Simulation summary

WZ InP, at 1 GPa by Vashishta (force field) -> lowest optical phonon at the zone centre (negative if imaginary) 68.25 cm⁻¹
Na4LiF5 (space group R-3m) by PBE+D3 (remark: doubtful: it includes the strain energy of another functional's geometry) -> formation energy -2.82 eV/atom
WS3 (space group P4/ncc), at 1.5 GPa by PBEsol -> volume 22.1 Å³/atom
wurtzite CdSe (space group P63mc) by PBE+D3 -> volume 28.4 Å³/atom; vs measured: volume = 28.05 Å³/atom (diffraction)
K3NbO8 (space group I-42m) by PBE (remark: without LO-TO splitting) -> highest zone-center phonon frequency 883 cm-1; vs measured: highest zone-centre phonon = 840 cm⁻¹ (powder, room-temperature Raman)
TiBr₄ (space group C2/c, No. 15), (001)-plane biaxial strain: +2.4% by rSCAN -> calculated smallest direct gap 2.157 eV
NbSTe (space group P-6m2), P-6m2 order with 5% unlike pairs by rev-vdW-DF2 (remark: doubtful) -> density of states within about 0.4 eV of the Fermi level 0.765 states/eV per atom
Mg₃F₂Br₄ (space group I4/mmm, No. 139) by LDA -> volume 24.7 Å³/atom
NaZnCO₃F (space group P-6m2, No. 187) by LDA -> volume 10.7 Å³/atom
beta-Pt₂Si, +3% axial strain in the [1-100] direction by PBEsol -> density of states within about 0.2 eV of the Fermi level 0.195 states/eV per atom, energy relative to the unstrained cell 3.156 meV/atom, uniaxial stress, positive in tension 2.583 GPa
α-GeSe (space group Pnma, No. 62) by GW (G₀W₀@PBEsol) -> calculated band gap 1.11 eV; vs measured: band gap = 1.2 eV (optical)
ordered In₀.₂₅Ga₀.₇₅Se₀.₇₅S₀.₂₅ (space group P3m1, No. 156) by PET-OMat-S+D3(BJ) (machine-learned potential) -> formation energy -0.55 eV/atom
ordered Hf₀.₇₅Zr₀.₂₅O₂ (space group I-42m, No. 121), +3% [001] uniaxial strain, lateral dimensions fixed by PBEsol -> energy relative to the unstrained cell 8.853 meV/atom, uniaxial stress, positive in tension 8.537 GPa
ZnO by PBE (remark: doubtful) -> mean electronic relative permittivity 5.740, long-wavelength refractive index (mean over directions) 2.396; vs measured: electronic permittivity = 3.72, refractive index = 2 (zincite)
SmO (space group P63/mmc), at 12 GPa by PET-OMat-S (machine-learned potential) -> volume 16.6 Å³/atom; vs measured: SmO (Fm-3m) at ambient pressure: volume = 15.52 Å³/atom (diffraction)
PdReS2Se2 (space group P3m1) by LDA (remark: doubtful: it includes the strain energy of another functional's geometry) -> formation energy -0.19 eV/atom